Calculated properties

crystal & space group & case & observed & method & remark & result \\
\hline
Hf$_4$PdCd(100) surface & C2/m, No. 12 & 5.9 Å slab & - & PBE & - & mean density of states in a window of roughly ±0.2 eV centred on E$_F$ 2.158 states/eV per atom \\
MnFe(110) surface & Pm$\bar{3}$m, No. 221 & 5.9 Å slab & - & rSCAN & - & calculated energy band gap 0.00 eV \\
GaAlO$_3$(0001) surface & R$\bar{3}$, No. 148 & 4.5 Å slab & - & LDA & doubtful: it includes the strain energy of another functional's geometry & surface formation energy 1.34 J/m² \\
orthorhombic Ag$_2$SO$_4$(010) surface & - & 8.5 Å slab & bulk Ag2SO4 (orthorhombic, Fddd): band gap 3.86 eV (powder, 300 K, UV-vis-NIR diffuse reflectance) & HSE06@PBE & - & calculated energy band gap 3.05 eV \\
Ti$_2$VFe$_3$ & P$\bar{3}$m1, No. 164 & - & - & LDA & - & largest local magnetic moment (spin contribution) 0.287 μB \\
YScN2 & C2/m & (010) surface, 5.0 Å film & - & PBEsol & - & mean distance to the closest neighbouring atom 2.153 Å; slab thickness d between the centres of the outermost atoms 3.266 Å; minimum interatomic distance 2.030 Å \\
Ti2GaSeS2 & C2 & (100) surface, 3.5 Å film & - & PBE & doubtful: it includes the strain energy of another functional's geometry & surface formation energy 0.50 J/m² \\
GeBi$_2$Te$_4$ & R$\bar{3}$m, No. 166 & nanosheet, 1-layer & bulk GeBi2Te4 (R-3m): band gap 0.18 eV & r²SCAN+rVV10 & - & calculated energy band gap 1.18 eV \\
PdNiGe$_2$(100) surface & Pmn2$_1$, No. 31 & 7.0 Å slab & - & PBE & - & electron work function 4.37 eV \\
ordered TiS0.5Te0.5Se & - & two-dimensional (2D) nanosheet & - & PET-MAD-S 1.6 (machine-learned potential) & doubtful: the cell and its end members may not have kept one structure & enthalpy of mixing from the two-dimensional end members Ti$_2$SSe$_3$ and Ti$_2$STe$_3$ of the same structure type 2.856 meV/atom \\
Al5GaAs4Sb2 & Cm & - & - & r²SCAN & - & ΔE$_f$ -0.47 eV per atom \\
LiCu$_3$ & I4/mmm, No. 139 & neutral point defect V$_{Cu}$ (site 2 of 2), 32-atom supercell & - & PBE & - & mean outward relaxation of the nearest neighbours around the defect -0.007 Å; greatest distance moved by any host atom 0.123 Å \\
Pb$_2$SSe(11$\bar{2}$0) surface & R$\bar{3}$m, No. 166 & 6.5 Å slab & - & HSE03 & doubtful: the step to a band edge, which was taken from another method's bands, may not hold here & electron work function 4.50 eV \\
Ga$_4$As$_3$Sb & R3m, No. 160 & point defect Te$_{As}$ (site 2 of 3), 1 of 12 replaced & - & r²SCAN & doubtful & ΔE$_{sub}$ 0.77 eV \\
RhRu$_2$(10$\bar{1}$1) surface & P$\bar{3}$m1, No. 164 & 11.0 Å slab & - & PBE & - & mean density of states in a window of roughly ±0.2 eV centred on E$_F$ 1.325 states/eV per atom \\
Ta$_2$Nb$_2$AsP$_3$ & C2, No. 5 & point defect Se$_{As}$, 1 of 4 replaced & - & PBEsol & doubtful & ΔE$_{sub}$ -0.03 eV \\